First-principles data

With r²SCAN, we obtain for AgNi [I4<sub>1</sub>/amd] a net spin moment of 0.27 Bohr magnetons per atom. With GGA-PBEsol, we obtain for RuTiCN [P4/mmm] a net spin moment of 0.05 Bohr magnetons per atom. Calculations on TiLiTe<sub>2</sub> [P-3m1] with GGA-PBE yield a net spin moment of 0.18 Bohr magnetons per atom. With PBEsol+D3(BJ), we obtain for Zn<sub>2</sub>CuO<sub>3</sub> [I4/mmm] a net spin moment of 0.00 Bohr magnetons per atom. Calculations on VF2 [Fm-3m] with GGA-PBEsol yield a net spin moment of 1.00 Bohr magnetons per atom. With GGA-PBE, we obtain for RuGe<sub>2</sub> [I4/mmm] a net spin moment of 0.09 Bohr magnetons per atom. With GGA-PBEsol, we obtain for Cu<sub>2</sub>RuNi [I4/mmm] (in the unit cell of NiAgCu<sub>2</sub>) a net spin moment of 0.48 Bohr magnetons per atom. With revPBE, we obtain for AgCNi3 [Pm-3m] a net spin moment of 0.14 Bohr magnetons per atom. Calculations on AlFe<sub>2</sub>Nb [Fm-3m] (in the unit cell of NbRu<sub>2</sub>Al) with DFT-LDA yield a net spin moment of 0.00 Bohr magnetons per atom. With GGA-PBEsol, we obtain for CoGe [Pm-3m] a net spin moment of 0.35 Bohr magnetons per atom. When unstrained AlCo2Nb (Fm-3m) is measured, the saturation moment per atom is 0.3375 μB. With SCAN, we obtain for AlCo<sub>2</sub>Nb [P4/mmm] (in the unit cell of NbRu<sub>2</sub>Al) a net spin moment of 0.60 Bohr magnetons per atom. With GGA-PBEsol, we obtain for AlAgRuPt [I-4m2] (in the unit cell of TiRuAgAl) (remark: doubtful) a net spin moment of 0.00 Bohr magnetons per atom. With r²SCAN, we obtain for Co<sub>2</sub>IrMo [P4/mmm] a net spin moment of 0.33 Bohr magnetons per atom. Calculations on NiTiGe [F-43m] (in the unit cell of TiPtGe) with rSCAN yield a net spin moment of 0.00 Bohr magnetons per atom. Calculations on Co<sub>2</sub>AgTa [P4/mmm] (in the unit cell of TaRuCo<sub>2</sub>) with DFT-LDA yield a net spin moment of 0.00 Bohr magnetons per atom. Calculations on Ni<sub>3</sub>Ta [I4/mmm] (in the unit cell of TaGa<sub>3</sub>) with DFT-LDA yield a net spin moment of 0.00 Bohr magnetons per atom. Calculations on double perovskite IrLaBa<sub>2</sub>O<sub>6</sub> [R-3] with GGA-PBE yield a net spin moment of 0.20 Bohr magnetons per atom. With r²SCAN, we obtain for Al<sub>2</sub>RhNi [P4/mmm] (in the unit cell of TiRhAl<sub>2</sub>) a net spin moment of 0.00 Bohr magnetons per atom. Calculations on TiFe [Pm-3m] (on the lattice of TiRu) with DFT-LDA yield a net spin moment of 0.00 Bohr magnetons per atom. With r²SCAN, we obtain for Cd<sub>3</sub>V [I4/mmm] a net spin moment of 0.82 Bohr magnetons per atom. Calculations on Zr<sub>2</sub>VN<sub>3</sub> [I4/mmm] (in the unit cell of HfZr<sub>2</sub>N<sub>3</sub>) with r²SCAN yield a net spin moment of 0.39 Bohr magnetons per atom. Calculations on CuNa<sub>2</sub>O<sub>2</sub> [I4/mmm] with GGA-PBE yield a net spin moment of 0.20 Bohr magnetons per atom. With PW91, we obtain for FeAg3 [Pm-3m] (remark: not the ground state) a net spin moment of 0.73 Bohr magnetons per atom. Calculations on AgIr [P4/mmm] with DFT-LDA yield a net spin moment of 0.00 Bohr magnetons per atom.